Q: What does DFT-PBEsol give for Mg$_4$PtPd$_2$Ag (R$\bar{3}$m)?
A: The power reflection coefficient at 589 nm is 66.72 %, the n at 589 nm is 1.265, the k at 589 nm is 3.174 and the k at 193 nm is 1.248.

Q: What does rVV10 give for aluminum nitride (Fm$\bar{3}$m) (under uniaxial strain of -0.75% in the [001] direction)?
A: The harmonic mean of the directional hole effective masses is 0.627 m₀, the E$_{strained}$ − E$_{unstrained}$ is 0.472 meV per atom and the uniaxial stress (tension positive) is -2.339 GPa.

Q: What does DFT-PBEsol give for CaFePtSi$_2$ (I$\bar{4}$m2)?
A: The average volume per atom is 15.8 A^3/atom.

Task: estimate the vdW-DF-C09 result for PbInAlF$_6$ (P312).
Answer: effective mass of electrons 1.57 m₀

Task: estimate the DFT-PBEsol result for Ba$_2$WO$_5$ (Pnma) ([001], [100] shear strain component = +2.25%) (remark: doubtful).
Answer: harmonic mean of the directional hole effective masses 4.666 m₀

Q: What does DFT (r2SCAN) give for CuPS3 (P42/mnm) (at 4 GPa)?
A: The calculated smallest direct gap is 1.446 eV.
In experiments on CuPS3 (P42/mnm) at ambient pressure, the band gap is 2.2 eV (298 K, UV-vis diffuse reflectance).

Q: What does hybrid DFT (HSE06) give for AgNi$_2$IO$_6$ (R3) (+1% (0001) biaxial strain) (remark: not the ground state)?
A: The average volume per atom is 11.8 A^3/atom.

Q: What does DFT (r2SCAN) give for CeGa (Pm-3m)?
A: The average volume per atom is 24.9 A^3/atom.

Task: estimate the DFT (r2SCAN) result for Ag$_3$GaTe$_4$ (I$\bar{4}$2m).
Answer: calculated band gap 0.00 eV

Q: What does r2SCAN+D3(BJ) give for MgCuAgZn$_6$ (Cm)?
A: The calculated band gap is 0.00 eV.

Task: estimate the PET-OMat-S (machine-learned potential) result for Ag2PdSe2 (Cmc21).
Answer: heat of formation -0.15 eV per atom

Q: What does BEEF-vdW give for platinum tetrafluoride (I4$_1$md) (uniaxially strained by +1.5% along [110], zero transverse strain) (remark: doubtful: the cell may not be fully relaxed)?
A: The effective mass of electrons is 4.14 m₀.

Task: estimate the vdW-DF2 result for Rb$_4$CsH$_5$ (R$\bar{3}$m) (remark: doubtful: it includes the strain energy of another functional's geometry).
Answer: heat of formation -0.32 eV per atom

Q: What does r2SCAN+D3(BJ) give for C$_2$N$_2$Te$_3$ (Pnma) (+1.2% (100) biaxial strain)?
A: The effective mass of electrons is 0.63 m₀.

Q: What does DFT (r2SCAN) give for Mn$_2$Pt$_2$Ni$_3$ (Cmmm)?
A: The density is 11.85 g/cm³, the nearest-neighbor distance averaged over all atoms is 2.479 Å, the a-axis lattice constant is 3.860 Å, the b is 18.28 Å, the c-axis length is 2.686 Å and the avg. NN distance at the Mn site (11 neighbors) is 2.726 Å.

Q: What does MACE-MPA-0 (machine-learned potential) give for Ag$_3$InAl$_2$Se$_6$ (I$\bar{4}$2d)?
A: The incompressibility is 47 GPa.

Q: What does hybrid DFT (HSE06) give for Rb$_3$TaSeTe$_3$ (R3m)?
A: The effective mass of electrons is 0.96 m₀.

Task: estimate the hybrid DFT (HSE06) result for MgCdGe2As4 (P1).
Answer: calculated smallest direct gap 0.986 eV

Task: estimate the HSE12s result for SmB₅C (P4mm).
Answer: magnetic moment per atom 0.85 μB per atom

Q: What does rVV10 give for CdSbI (P2$_1$/m)?
A: The average volume per atom is 39.4 A^3/atom.

Q: What does DFT (r2SCAN) give for MgCdCo$_2$O$_4$ (Cmmm) (remark: doubtful)?
A: The calculated band gap is 0.00 eV.

Q: What does DFT (r2SCAN) give for B5AlP5As (P3m1) (+1.5% uniaxial strain along [11-20])?
A: The ⟨ε$_⊥$⟩ is -0.184 %.

Task: estimate the r2SCAN+SOC result for PtPdZnGa (P4mm).
Answer: N(E) within ~0.2 eV of E$_F$ 0.262 states/eV per atom and avg. Fermi velocity v$_F$ 8.715 10⁵ m/s

Q: What does DFT (LDA) give for gamma-zirconium monohydride (+1.6% equibiaxial strain in (001), other strain components zero)?
A: The lowest q = 0 optical phonon frequency ν$_{opt}$ (minus sign if imaginary) is 140.2 cm⁻¹.